Simulation summary

r²SCAN run on PtAu₄Ag in #65, neutral Au antisite on the Pt site (Au_{Pt}), 36-atom supercell finished: density of states within about 0.4 eV of the Fermi energy = 0.273 states/eV per atom
r²SCAN run on La₂YRhPd₂Sn₃ in #38, (010) surface, 19.6 Å slab finished: average nearest-neighbor distance ⟨d_NN⟩ = 2.856 Å, distance between the top and bottom atomic planes of the slab = 18.27 Å, separation of the closest pair of atoms = 2.720 Å
LAK run on RhBiSe in #198, Pt substitutional on Rh (Pt_{Rh}), 1 of 8 replaced finished: calculated largest energy gap near the Fermi level = 0.431 eV, calculated E_gap (HOMO-LUMO) = 0.000 eV
vdW-DF3-opt2 run on Tl₂SnTe₅ in #69 finished: calculated E_gap (HOMO-LUMO) = 0.000 eV
BEEF-vdW run on YNiF₅ in #15, (110) surface, 10.1 Å slab (remark: not the ground state) finished: calculated energy band gap = 1.10 eV
HSE run on In3Se in R-3m finished: density of states within about 0.4 eV of the Fermi energy = 0.333 states/eV per atom
PET-OMAD-S (machine-learned potential) run on TaRu2Ge in I4/mmm finished: E_form = -0.38 eV/atom
AM05 run on Al₈PAs₆Sb in #25, Sn substitutional on Sb (Sn_{Sb}), 1 of 4 replaced finished: calculated largest energy gap near the Fermi level = 0.587 eV, calculated E_gap (HOMO-LUMO) = 0.000 eV
HSE run on CdZn₅Se₆ in #8, Te substitutional on Se (Te_{Se}) (site 1 of 6), 1 of 18 replaced finished: calculated largest energy gap near the Fermi level = 2.151 eV, calculated E_gap (HOMO-LUMO) = 2.151 eV; vs measured: undoped CdZn5Se6 (alloy, F-43m): band gap 2.43 eV (295 K, free-exciton photoluminescence)
GGA-PBEsol run on Ca2Ag in I4/mmm finished: lowest Γ-point phonon frequency excluding acoustic modes (imaginary reported as negative) = 112.7 1/cm
HSE run on Cs2BiF6 in P-3m1, neutral F interstitial, 27-atom cell (remark: doubtful: the average over energy may be far from the value at the Fermi level itself, and can even change the other way) finished: density of states within about 0.4 eV of the Fermi energy = 0.052 states/eV per atom
HISS run on SrMg₂As₂ in #164, (11-20) surface, 13.2 Å slab finished: CBM depth below vacuum = 2.61 eV
r2SCAN+SOC run on Sr₃CaZn₂ in #99, (110) surface, 5.4 Å slab (remark: doubtful: it includes the strain energy of another functional's geometry) finished: γ_surf = 0.49 J/m²
r²SCAN run on Hf₅C₄N in #12, (100) surface, 18.7 Å slab finished: density of states within about 0.2 eV of the Fermi energy = 0.263 states/eV per atom
HSE run on TiV₂C₂, (11-20) slab, roughly 7 angstroms thick, using the ordered phase's crystallographic axes finished: WF = 3.50 eV
HSE run on Ca4MgSe5 in R-3m, neutral Se vacancy (site 2 of 3), 40-atom cell finished: mean outward NN displacement Δr around the defect = -0.037 Å, maximum host-atom displacement = 0.038 Å
GGA-PBEsol run on Cs₂CuAuI₆ in #139, (100) surface, 4.0 Å slab finished: ionization energy = 5.09 eV
DD-r2SCANH run on K₂B₂S₇ in #2 finished: calculated largest energy gap near the Fermi level = 4.796 eV, calculated E_gap (HOMO-LUMO) = 4.796 eV
rVV10 run on Ga₂Al₃N₅ in #119, Pb substitutional on Al (Pb_{Al}) (site 1 of 2), 1 of 15 replaced (remark: doubtful: it includes the strain energy of another functional's geometry) finished: substitution energy = 6.29 eV
GGA-PBEsol run on Hf2ZrRhAu2Al3 in Amm2 finished: density of states within about 0.2 eV of the Fermi energy = 0.495 states/eV per atom, polycrystalline shear modulus in the Voigt-Reuss-Hill approximation = 71.28 GPa, Young's modulus E in the Hill approximation = 185.6 GPa, ν_H = 0.302, polycrystalline longitudinal elastic wave velocity v_l = 4.826 km s⁻¹, transverse acoustic velocity v_T in polycrystalline form = 2.571 km s⁻¹
GGA-PBEsol run on TaCo₂Ni in #123, neutral Ta antisite on the Ni site (Ta_{Ni}), 32-atom simulation cell, with respect to the elemental phases finished: defect formation energy = 1.62 eV
HSE run on CaTaAs₂ in #166, Ba substitutional on Ca (Ba_{Ca}), 1 of 7 replaced finished: substitution energy = 0.57 eV
mTASK run on orthorhombic TlO₄Cl, (100) surface, 9.3 Å slab finished: CBM depth below vacuum = 0.48 eV
r²SCAN run on LiRaAgAs2 in I-4m2 finished: lattice parameter along the a axis = 4.683 Å, unit-cell edge length c = 10.82 Å